DFT results

Crystal & Space group & Case & Theory & Remark & Average volume per atom [Å³ per atom] & observed \\
\hline
tetragonal WPt$_{4}$Ni$_{3}$ & I4/mmm & - & PET-OMat-S (machine-learned potential) & - & 13.9 & - \\
Mn3Ni5 & R-3m & at 2.5 GPa & PBEsol & - & 10.2 & - \\
cubic Sr$_{2}$MnNbO$_{6}$ & Fm$\bar{3}$m & - & r2SCAN & - & 12.5 & - \\
CaZnO2 & Pmmn & -1.2% biaxial strain in the (001) plane & PET-OMAD-S (machine-learned potential) & - & 11.3 & - \\
Ti3In & Cmcm & - & HSE06 & - & 17.8 & - \\
Ca4Sb2S & I4/mmm & - & r2SCAN+SOC & - & 30.9 & - \\
orthorhombic Zr$_{3}$Ir$_{2}$Cu & Cmmm & - & r2SCAN & - & 17.6 & - \\
stannite-type Cu$_{2}$CdGeTe$_{4}$ & - & (001) biaxial strain, ε = -1.2% & LDA & - & 27.0 & - \\
rhombohedral MgV$_{3}$Fe$_{8}$ & R3m & - & MACE-MPA-0 (machine-learned potential) & - & 12.5 & - \\
tetragonal KCuC$_{2}$ & P4/mmm & - & PBEsol & - & 21.9 & KCuC2 (P42/mmc): volume 22.92 Å³/atom (diffraction) \\
tetragonal AlTaN$_{2}$O & P4mm & at 10 GPa & PBEsol & - & 12.4 & - \\
cubic MnPd$_{2}$Au & Fm$\bar{3}$m & - & r2SCAN & - & 15.9 & - \\
hexagonal Sc$_{3}$O & P6$_{3}$22 & (0001) biaxial strain, ε = +1.5% & PBEsol & - & 17.6 & - \\
tetragonal VMoTaO$_{6}$ & P4$_{2}$nm & - & SevenNet-l3i5 (machine-learned potential) & not the ground state; doubtful: it relaxed to a cell whose proportions differ from the given one's by over 8% & 11.8 & - \\
Al2Ti2O7 & C2/c & +1.5% uniaxial strain along [001] & rigid-ion Morse (force field) & - & 12.1 & - \\
BaCr3O4 & Cmmm & - & PET-OMat-S (machine-learned potential) & not the ground state & 16.6 & - \\
monoclinic MnRuIr$_{4}$ & P2/m & - & r2SCAN & doubtful & 14.0 & - \\
trigonal ordered Ga$_{0.75}$Al$_{0.25}$N & P3m1 & +0.8% axial strain in the [0001] direction & PBEsol & - & 11.2 & - \\
monoclinic AuIn & P2$_{1}$/m & - & HSE06 & - & 21.1 & - \\
hexagonal TaNb$_{2}$MoS$_{8}$ & P$\bar{6}$m2 & +3% axial strain in the [1$\bar{1}$00] direction & rev-vdW-DF2 & - & 19.3 & - \\
tetragonal PdIn$_{2}$Br$_{4}$Cl$_{2}$ & I4/mmm & -1.5% axial strain in the [001] direction & LDA & - & 25.0 & - \\
tetragonal UNI & P4/nmm & - & vdW-DF2 & - & 26.8 & volume 24.43 Å³/atom (diffraction) \\
orthorhombic BeZnTe$_{2}$ & Pna2$_{1}$ & - & PBEsol & - & 24.7 & - \\
cubic BaTiSe$_{3}$ & Pm$\bar{3}$m & - & MACE-MPA-0 (machine-learned potential) & - & 25.9 & - \\